{"compound": "BaCa3Si2O8", "space_group": "P-3, No. 147", "method": "DFT-r2SCAN", "net spin moment [μB/atom]": 0.00}
{"compound": "GdCrO4", "space_group": "I41/amd", "method": "DFT-PBE", "volume [Å3/atom]": 13.9, "measured": "volume 13.66 Å³/atom (diffraction)"}
{"compound": "RbInTe2", "space_group": "C2/c, No. 15", "method": "DFT-PBE", "net spin moment [μB/atom]": 0.00}
{"compound": "Cs2ThO3", "space_group": "C2/m", "method": "r2SCAN+rVV10", "volume [Å3/atom]": 22.5}
{"compound": "NpZn2", "space_group": "P6/mmm, No. 191", "method": "DFT-r2SCAN", "largest local moment [Bohr magnetons]": 3.75, "magnetisation μ0M [T]": 0.00, "magnitude of the spin polarisation of the Fermi-level density of states [%]": 0.0, "energy gain of the FM state over the most stable alternative spin configuration [meV per magnetic atom]": -9}
{"compound": "CdB2Te4", "space_group": "I-4, No. 82", "method": "HSEsol", "volume [Å3/atom]": 25.1}
{"compound": "Li2UO4", "space_group": "Pbam, No. 55", "method": "DFT-HSE06", "computed minimum vertical gap between the valence and conduction bands [eV]": 4.07}
{"compound": "NdCu2Ga6", "space_group": "P4/mmm, No. 123", "method": "DFT-r2SCAN", "volume [Å3/atom]": 17.3}
{"compound": "BaZnBiAs", "space_group": "I4/mmm, No. 139", "method": "DFT-r2SCAN", "theoretical density [g/cm3]": 7.04, "formation energy with respect to competing phases [meV/atom]": 42, "E_coh [eV/atom]": 2.95, "N(EF) [per eV per atom]": 0.12}
{"compound": "CsKMg2F6", "space_group": "Fm-3m, No. 225", "method": "DFT-HSE06", "net spin moment [μB/atom]": 0.00}
{"compound": "ScZr3Ni12", "space_group": "P-6m2, No. 187", "method": "DFT-r2SCAN", "volume [Å3/atom]": 12.7}
{"compound": "CrRuP", "space_group": "Pnma, No. 62", "method": "DFT-r2SCAN", "largest local moment [Bohr magnetons]": 3.01, "magnetisation μ0M [T]": 0.00, "energy gain of the FM state over the most stable alternative spin configuration [meV per magnetic atom]": -265}
{"compound": "Tl2HfF6", "space_group": "P-3m1, No. 164", "method": "r2SCAN+rVV10", "computed energy band gap [eV]": 5.28}
{"compound": "Pd5Sn3", "space_group": "C2/c, No. 15", "method": "DFT-PBE", "formation energy from the elements [eV/atom]": -0.53}
{"compound": "(H3O)Cs3(SO4)2·H2O", "space_group": "P1, No. 1", "method": "DFT-r2SCAN", "net spin moment [μB/atom]": 0.00}
{"compound": "FeNiAl2", "space_group": "Pmmm, No. 47", "method": "DFT-r2SCAN", "net spin moment [μB/atom]": 0.00}
{"compound": "Cu2HfZrSe4", "space_group": "Fmm2, No. 42", "method": "DFT-r2SCAN", "net spin moment [μB/atom]": 0.25}
{"compound": "BaCu2Te2", "space_group": "Pnma", "method": "DFT-r2SCAN", "volume [Å3/atom]": 25.9}
{"compound": "MnCrVS3", "space_group": "Cc, No. 9", "method": "DFT-r2SCAN", "computed minimum vertical gap between the valence and conduction bands [eV]": 0.33}
{"compound": "Rb2HgPdF6", "space_group": "P4/mbm", "method": "DFT-r2SCAN", "net spin moment [μB/atom]": 0.00}
{"compound": "YbNi4As2", "space_group": "P4_2/mnm, No. 136", "method": "DFT-r2SCAN", "theoretical density [g/cm3]": 9.63, "E_coh [eV/atom]": 4.37, "N(EF) [per eV per atom]": 0.89}
{"compound": "Ra2TiMoO6", "space_group": "I4/mmm, No. 139", "method": "r2SCAN+U", "theoretical density [g/cm3]": 8.37, "formation energy with respect to competing phases [meV/atom]": 9}
{"compound": "NpB6", "space_group": "Pm-3m, No. 221", "method": "DFT-PBE", "net spin moment [μB/atom]": 0.00}
{"compound": "cubic CaZrF6", "space_group": "Fm-3m, No. 225", "method": "r2SCAN0", "computed minimum vertical gap between the valence and conduction bands [eV]": 10.69, "theoretical density [g/cm3]": 2.65, "formation energy with respect to competing phases [meV/atom]": 31}
{"compound": "Cr(BF4)F", "space_group": "C2, No. 5", "method": "r2SCAN+U", "net spin moment [μB/atom]": 0.00}
{"compound": "Cs2KSrF6", "space_group": "Fm-3m, No. 225", "method": "DFT-r2SCAN", "formation energy from the elements [eV/atom]": -2.93}
{"compound": "V2WBr12", "space_group": "P-31m, No. 162", "method": "r2SCAN+U+rVV10", "volume [Å3/atom]": 28.5}
{"compound": "Sr3CaO4", "space_group": "Pm-3m, No. 221", "method": "diffusion Monte Carlo on cohesion (with LDA's fixed nodes, against r2SCAN+rVV10)", "DMC correction to the cohesive energy [eV/atom]": -0.29}
{"compound": "lepidocrocite (FeO2H)", "space_group": "Cmcm, No. 63", "method": "DFT-r2SCAN", "theoretical density [g/cm3]": 4.24, "formation energy with respect to competing phases [meV/atom]": 66, "E_coh [eV/atom]": 4.55, "measured": "density 4.09 g/cm³ (lepidocrocite, specific gravity)"}
{"compound": "Na4AgWO6", "space_group": "C2/m", "method": "DFT-r2SCAN", "theoretical density [g/cm3]": 5.49, "formation energy with respect to competing phases [meV/atom]": 41, "E_coh [eV/atom]": 4.48}
{"compound": "Ba2ZnF6", "space_group": "I4/mmm, No. 139", "method": "DFT-PBE", "computed minimum vertical gap between the valence and conduction bands [eV]": 5.78}
{"compound": "ThCoSbAs", "space_group": "P4/nmm, No. 129", "method": "DFT-PBE", "largest local moment [Bohr magnetons]": 1.05, "magnetisation μ0M [T]": 0.00, "magnitude of the spin polarisation of the Fermi-level density of states [%]": 0.0, "energy gain of the FM state over the most stable alternative spin configuration [meV per magnetic atom]": -1}